Task: estimate the r2SCAN+D4 result for the (010) surface of Cd3SSeTe [Cc] (11.3 Å film).
Answer: calculated band gap 1.6 eV

Task: estimate the EV93 result for SnSe [#11].
Answer: calculated band gap 0.4 eV
Experimentally, SnSe (orthorhombic distorted rock salt) has a band gap of 0.9 eV (300 K, indirect).

Task: estimate the r2SCAN+rVV10 result for CoPd2Ni5 [Immm].
Answer: calculated band gap 0.0 eV

Q: What does PBE0 give for Sn2SiSe4 [Cm]?
A: The calculated band gap is 1.6 eV.

Task: estimate the r2SCAN result for NbRu4CuAl4(010) [#38] (thickness t = 4.2 Å).
Answer: calculated band gap 0.0 eV

Q: What does HSE06 give for a (001)-oriented slab of HfTi2VO8 (with a thickness of about 10 Å, orientation given in the ordered crystal's own axes) (remark: doubtful)?
A: The calculated band gap is 1.8 eV.

Q: What does HSE06 give for Ca4Zn3In(100) [#139] (thickness t = 10.4 Å)?
A: The calculated band gap is 0.0 eV.

Task: estimate the MGGAC result for In3GaAs2SbP [C2].
Answer: calculated band gap 1.1 eV

Q: What does HSE06 give for the (100) surface of Cs2TiClBr5 [I4mm] (3.7 Å film)?
A: The calculated band gap is 3.0 eV.

Task: estimate the r2SCAN result for CuIrS2(100) [#12] (thickness t = 11.7 Å).
Answer: calculated band gap 0.8 eV

Q: What does HSEsol give for MnAu4Ag(101) [#123] (thickness t = 9.4 Å) (remark: not the ground state)?
A: The calculated band gap is 0.0 eV.

Q: What does r2SCAN+rVV10 give for La2NiGa6(111) [#225] (thickness t = 20.4 Å)?
A: The calculated band gap is 0.0 eV.

Task: estimate the HISS result for Mg3Pt7 [C2/m].
Answer: calculated band gap 0.0 eV

Q: What does r2SCAN+SOC give for Ag3Cu(100) [#129] (thickness t = 5.7 Å)?
A: The calculated band gap is 0.0 eV.

Q: What does HSE06 give for TiNb2As [I-4]?
A: The calculated band gap is 0.0 eV.

Q: What does HSE06 give for C40 NbGe2(0001) (thickness t = 13.5 Å)?
A: The calculated band gap is 0.0 eV.
Experiment gives bulk NbGe2 (CrSi2 type, P6222) a band gap of 0 eV (metallic, no gap).

Q: What does HSE06 give for In3Al2P5 [#8]?
A: The calculated band gap is 2.1 eV.
Measurements on In3Al2P5 (alloy, P63mc) find a band gap of 2.23 eV (nanostructure, 300 K, photoluminescence).

Task: estimate the HSE06 result for the (001) surface of Nb4InTe4Se4 [F-43m] (11.0 Å film).
Answer: calculated band gap 0.0 eV

Task: estimate the HSE06 result for FeCuAl(100) [#129] (thickness t = 4.4 Å).
Answer: calculated band gap 0.0 eV

Q: What does HSEsol give for ZrTiV3Ir [#160]?
A: The calculated band gap is 0.0 eV.

Q: What does DD-r2SCANH give for Cs4Sn3PbBr12 [I4/m]?
A: The calculated band gap is 1.9 eV.

Task: estimate the HSE06 result for Zr3O4 [#69].
Answer: calculated band gap 0.0 eV

Q: What does optB86b-vdW give for CrIr5(10-10) [#189] (thickness t = 16.2 Å)?
A: The calculated band gap is 0.0 eV.

Task: estimate the BEEF-vdW result for the (10-11) surface of Pt2CuIn4 [R-3m] (11.0 Å film).
Answer: calculated band gap 0.0 eV

Q: What does HSE06 give for Cd2Zn3S5(010) [#8] (thickness t = 7.8 Å)?
A: The calculated band gap is 3.1 eV.

Task: estimate the HSE06 result for Pt3AuZn4(110) [#123] (thickness t = 4.0 Å).
Answer: calculated band gap 0.0 eV

Q: What does HSE06 give for Ir4Rh4Ni(110) [#139] (thickness t = 11.3 Å)?
A: The calculated band gap is 0.0 eV.

Q: What does HSE06 give for Mg8Au3Sn2(110) [#65] (thickness t = 7.6 Å)?
A: The calculated band gap is 0.0 eV.

Task: estimate the HSE06 result for FeCo5Pd2 [#156].
Answer: calculated band gap 0.0 eV

Task: estimate the HSE06 result for Ru4GeSi3(110) [#123] (thickness t = 6.2 Å).
Answer: calculated band gap 0.0 eV

Q: What does HSE06 give for RbKNaSb [#216]?
A: The calculated band gap is 1.3 eV.

Q: What does PBEsol give for BiSb5Te8 [#71]?
A: The calculated band gap is 0.0 eV.